DFT results

[r²SCAN+rVV10] La2Ni2Te (lanthanum nickel telluride) in #194: theoretical density = 7.03 g/cm³, ΔE vs. competing phases = 35 meV atom⁻¹, crystal binding energy relative to isolated atoms = 5.02 eV atom⁻¹, N(EF) = 0.81 per eV per atom
[DFT (r2SCAN)] Gd3InO6 in Ia-3, (111) surface, on: cation (remark: with the H2O split): H2O adsorption energy (ΔE_ads) at a cationic metal or metalloid center = -2.15 eV
[r²SCAN+rVV10] C2HN7O6 in #14: bulk modulus B0 = 14 GPa
[DFT (r2SCAN)] Ag24NiP23S24 in #8: theoretical density = 4.60 g/cm³, ΔE vs. competing phases = 61 meV atom⁻¹, crystal binding energy relative to isolated atoms = 3.24 eV atom⁻¹, N(EF) = 0.00 per eV per atom
[hybrid DFT (HSE06)] Bi2Si2O7 in C2/m: calculated Eg = 3.49 eV
[r²SCAN+rVV10] ZrFeSi (zirconium iron silicide) in #62: theoretical density = 6.34 g/cm³, ΔE vs. competing phases = -35 meV atom⁻¹, crystal binding energy relative to isolated atoms = 5.96 eV atom⁻¹, N(EF) = 0.24 per eV per atom
[DFT (r2SCAN)] LiSrPd2As2 (lithium strontium palladium arsenide) in #164, (01-11) slab: γ_surf = 0.73 J/m^2
[DFT (r2SCAN)] intermetallic Ti3V2Mn3 in #71: equilibrium crystal shape (ECS) elongation = 1.04, Wulff shape flatness = 1.03, area-averaged γ of the equilibrium crystal shape (ECS) = 2.092 J/m^2, energy of formation for a particle 5 nanometres in size = 0.123 eV atom⁻¹
[a fit to the RPA's screening (on r²SCAN's bands)] MgAl10O16 in Cm: inverse screening length = 1.46 Å⁻¹
[RPBE] LaMg6Ga2 in P4/mmm, (112) surface (remark: on (112), next to Ga, La and Mg): dissociative adsorption barrier of gas-phase H2 (RPBE) = 0.25 eV, RPBE transition-state energy for H2 dissociation = 0.25 eV, final-state energy EFS for H2 dissociation (adjacent fragments, RPBE) = -0.40 eV
[r²SCAN+rVV10] SbSiTe3 in #148: calculated smallest direct gap = 0.71 eV; vs measured: band gap 0.6 eV (powder, optical absorption edge)
[DFT (r2SCAN)] Sr2Ta5O9 in P4/mmm, neutral O vacancy: net magnetic moment of the vacancy supercell relative to the pristine supercell = 0.00 Bohr magnetons